Q: What does GGA-PBEsol give for Ba₃Cu₆SiGe₂ (C2/m)?
A: The volume is 21.1 Å³ per atom.

Task: estimate the r²SCAN result for Hf₂Ta₅ (I4/mmm).
Answer: volume 19.3 Å³ per atom

Q: What does PET-OMat-S (machine-learned potential) give for K4AuCuAsP (Cm) (at 1 GPa)?
A: The volume is 27.4 Å³ per atom.

Task: estimate the SevenNet-0 (machine-learned potential) result for Al₄B₂As₅Sb (P3m1).
Answer: volume 20.9 Å³ per atom

Task: estimate the GGA-PBEsol result for BeS (P42/mnm).
Answer: volume 14.9 Å³ per atom

Task: estimate the rev-vdW-DF2 result for AgBr₄ (C2/m).
Answer: volume 33.9 Å³ per atom

Q: What does PET-OMat-S+D3(BJ) (machine-learned potential) give for ordered CrS₁.₅Se₀.₅ (P3m1) (+1% biaxial strain in the (0001) plane)?
A: The volume is 16.2 Å³ per atom.

Q: What does HSE06+D3 give for alpha-tetrafluoromethane (C2/c) (at 2 GPa) (remark: doubtful: two programs disagree under rVV10)?
A: The volume is 11.3 Å³ per atom.
Measurements on CF4 (C2/c) at ambient pressure find a volume of 13.32 Å³/atom (diffraction).